| Compound | Space group | System | Functional | Remark | Result | observed |
|---|---|---|---|---|---|---|
| K2La2Sn3O10 | I4/mmm | - | DFT-PBE | - | formation energy per atom -2.15 eV/atom | - |
| rhombohedral ordered In0.4Ga0.6P | R3m | - | DFT-PBEsol | - | formation energy per atom -0.29 eV/atom | - |
| orthorhombic ordered Mg0.5Zn0.5F2 | Cmmm | -0.8% uniaxial strain along [010] | DFT (LDA) | - | d_max from Mg to its first coordination shell 1.979 Å; mean transverse normal strain 0.167 % | - |
| trigonal WNbS2Se2 | P3m1 | - | PBE+D3(BJ) | - | formation energy per atom -0.87 eV/atom | - |
| rhombohedral PbSiP2 | R3m | - | GLLB-SC | doubtful | harmonic average of the effective mass of holes over crystal directions 0.480 m_e | - |
| monoclinic LiAuI4 | P21/c | +1% biaxial strain in the (001) plane | PBE+D3(BJ) | - | d_max from Au to its first coordination shell 2.692 Å; out-of-plane strain normal to (001) -0.892 % | - |
| MgGeSe3 | - | free-standing 2D crystal, on the lattice of CdGeSe3 | DFT-PBEsol | - | average nearest-neighbor distance 2.596 Å; thickness d from the bottommost to the topmost atom 6.414 Å; average distance from the Mg site to its 6 nearest neighbors 2.739 Å | - |
| monoclinic ordered Ge0.125Si0.875 | Pm | +2.4% uniaxial strain along [001] | B3PW91 | - | calculated bandgap energy 1.20 eV | - |
| β-silicon nitride | P63/m | +3.6% biaxial strain in the (0001) plane | GFN1-xTB (tight binding) | - | atomic volume 11.9 Å3/atom | unstrained Si3N4 (P63/m): volume 10.42 Å³/atom (diffraction) |
| NiAs-type MoN | P63/mmc | -0.75% uniaxial strain along [1-100] | PET-MAD-S 1.6 (machine-learned potential) | - | atomic volume 10.0 Å3/atom | unstrained MoN (P63mc): volume 10.01 Å³/atom (diffraction) |
| rhombohedral CSi3 | R3m | - | DFT-PBE | - | atomic volume 14.8 Å3/atom | - |
| rhombohedral antimony | - | +1.2% biaxial strain in the (0001) plane | PET-OMat-S (machine-learned potential) | - | lowest zone-centre optic mode frequency (negative when imaginary) 111.9 cm⁻¹ | - |
| rhombohedral TaMoCSi | R3m | - | DFT-PBEsol | - | atomic volume 13.3 Å3/atom | - |
| Ta3WC4 | C2/c | +1.6% uniaxial strain along [100] | DFT (LDA) | - | atomic volume 10.7 Å3/atom | - |
| Ga2TeSe | P-3m1 | +2% biaxial strain in the (0001) plane, other dimensions held | MACE-MPA-0+D3(BJ) (machine-learned potential) | - | strain-induced change in total energy 6.011 meV per atom; direction-averaged in-plane stress σip (positive for tension) 1.705 GPa | - |
| C15 ScAl2 | - | - | WC | - | density of states within about 0.2 eV of the Fermi energy 0.605 states/eV per atom | - |
| hexagonal lanthanum oxide | - | -1.6% biaxial strain in the (0001) plane | DFT-PBEsol | - | lattice parameter a 3.848 Å; c 6.168 Å; ρ_calc 6.841 g/cm³; average nearest-neighbor distance 2.398 Å; shortest La–X distance (X in the first shell) 2.325 Å; d_max from La to its first coordination shell 2.690 Å | unstrained La2O3 (D5_2 type, P-3m1): a = 3.94, c = 6.14 Å; unstrained La2O3 (P-3m1): density 6.51 g/cm³ (theoretical full density) |
| hexagonal ordered Pt2Ge0.5Si0.5 | P-6m2 | - | MS2 | - | density of states within about 0.2 eV of the Fermi energy 0.409 states/eV per atom | - |
| Ti3SiSe8 | C2/m | -2.4% biaxial strain in the (100) plane | DFT-PBE | - | density of states within about 0.4 eV of the Fermi energy 0.333 states/eV per atom | - |
| monoclinic AuVO4 | C2/c | - | DFT-r2SCAN | - | maximum local spin moment 0.000 μ_B | - |
| tetragonal Sr2HfSnO6 | P4/mcc | - | MS2 | doubtful | average electron effective mass 0.45 m_e | - |
| CsCl-type AlPt | - | - | DFT (LDA) | - | density of states within about 0.2 eV of the Fermi energy 0.318 states/eV per atom; mean Fermi speed 10.42 10⁵ m/s | - |
| tetragonal SrPbZr2O6 | I-42m | - | DFT-PBEsol | - | atomic volume 13.8 Å3/atom | - |
| tetragonal Rh3PtNi2Al6 | P4mm | -1.5% biaxial strain in the (001) plane | DFT-r2SCAN | - | density of states within about 0.4 eV of the Fermi energy 0.354 states/eV per atom; strain-induced change in total energy 2.148 meV per atom; direction-averaged in-plane stress σip (positive for tension) -1.938 GPa | - |
| hexagonal BaPbMn2O6 | P-6m2 | - | DFT-PBE | - | average electron effective mass 0.93 m_e | - |
| trigonal PbSi3Ge4 | P3m1 | -1.5% biaxial strain in the (0001) plane | DFT-PBEsol | - | calculated bandgap energy 0.00 eV | - |
| 2H-MoTe2 | P63/mmc | +2.4% uniaxial strain along [1-100] | rVV10 | - | harmonic average of the effective mass of holes over crystal directions 1.298 m_e; strain-induced change in total energy 4.646 meV per atom; longitudinal stress in uniaxial tension (+) or compression (−) 2.300 GPa | - |
| trigonal TaMo3S4Se4 | P3m1 | - | GFN1-xTB (tight binding) | doubtful: it relaxed to a cell whose proportions differ from the given one's by over 8% | density of states within about 0.4 eV of the Fermi energy 0.265 states/eV per atom | - |
| monoclinic InGa5P6 | Cm | - | GW (G₀W₀@PBE) | - | calculated minimum direct energy gap 1.845 eV | - |
| monoclinic ordered Mg0.25Zn0.75Sn0.5Si0.5N2 | C2 | - | DFT-PBE | - | calculated bandgap energy 1.38 eV | - |
| orthorhombic ordered Sn0.5Si0.5O2 | Pmma | - | rigid-ion Morse (force field) | - | lowest zone-centre optic mode frequency (negative when imaginary) -85.72 cm⁻¹ | - |
| tetragonal hafnium silicate (HfSiO4) | I41md | at 5 GPa | PET-OMAD-S+D3(BJ) (machine-learned potential) | - | atomic volume 9.8 Å3/atom | HfSiO4 (I41/amd) at ambient pressure: volume 10.73 Å³/atom (diffraction) |